Computed values

Compound  Symmetry  System  Functional  Remark  Result  observed
In8TeS2Se5  Pm  sheet, 1 layer  rVV10  doubtful  E_vac − E_VBM 5.91 eV  -
intermetallic RuCo₇Ni₄  P3m1  -  MACE-MPA-0 (machine-learned potential)  -  stiffness matrix element C44 82.98 GPa; Poisson's ratio from the Hill-averaged bulk and shear moduli 0.292  -
intermetallic Nb₂Mn₃Al  P6₃/mmc  (101̄0) slab, 4.2 Å thin film  PBEsol+DMFT  -  largest long-lived d-shell local moment in the paramagnetic state 3.234 Bohr magnetons; max. d-shell μ_inst 3.446 Bohr magnetons  -
PtAl3  Pnma  -  GGA-PBEsol  -  lattice parameter a 6.829 Å; b-axis lattice constant 7.635 Å; cell length c 4.978 Å; calculated density 7.064 g/cm3; average nearest-neighbor distance 2.527 Å; separation of the closest pair of atoms 2.524 Å  -
Hf₂TaSe₄Te₂  P3m1  -  r²SCAN  -  electronic density of states near the Fermi level (within about 0.4 eV) 0.307 states/eV per atom  -
strontium aluminum telluride SrAl₂Te₄  I422  (100) slab, 4.1 Å thin film  HSE  -  E_vac − E_VBM 5.91 eV  -
yttrium scandium selenide YScSe₂  P3̄m1  -  PET-OMat-S (machine-learned potential)  -  compression modulus 79 GPa  -
Pb2SeTe  Pm  -  r2SCAN+rVV10  doubtful: the k-mesh, or the interpolation on it, may be too coarse  computed maximum gap around the Fermi energy 0.784 eV; computed HOMO-LUMO energy gap ΔE_HL 0.784 eV  PbSe0.5Te0.5 (alloy, Fm-3m): band gap 0.3 eV (300 K, optical gap)
radium yttrium osmium oxide Ra₂YOsO₆  I4/mmm  -  GAM  not the ground state  largest atomic spin magnetic moment 2.006 Bohr magnetons  -
A15 V3Au  Pm-3n  -  DFT-LDA  -  electronic density of states near the Fermi level (within about 0.4 eV) 1.444 states/eV per atom  -
KMgH9C2O10  P-1  neutral O vacancy (site 4 of 5), 46-atom cell  DD-r2SCANH  -  computed maximum gap around the Fermi energy 8.010 eV; computed HOMO-LUMO energy gap ΔE_HL 8.010 eV  -
chalcopyrite AgInS2  I-42d  Ge substituting for In, 1 in 8  BLYP  doubtful: it includes the strain energy of another functional's geometry  ΔE_sub 1.34 eV  -
Ba3W2O9  R-3c  Zn substituting for W, 1 in 4  PBE0  -  total spin moment per cell 4 Bohr magnetons; largest atomic spin magnetic moment 0.788 Bohr magnetons  -
ZrS3  P21/m  sheet, 1 layer  HSE06+D3  -  electron affinity 4.56 eV  -
TaMo₂CN₂  P6̄m2  (112̄0) slab, 5.8 Å thin film  GAM  -  electronic density of states near the Fermi level (within about 0.2 eV) 0.595 states/eV per atom  -
hafnium titanium vanadium silicide HfTi₂VSi₈  P1  neutral vanadium-on-Si antisite (next to 2 Hf, 2 Si, 2 Ti and 2 V), 36-atom cell, μ_i = μ_i(pure element)  r²SCAN  -  formation energy 0.64 eV  -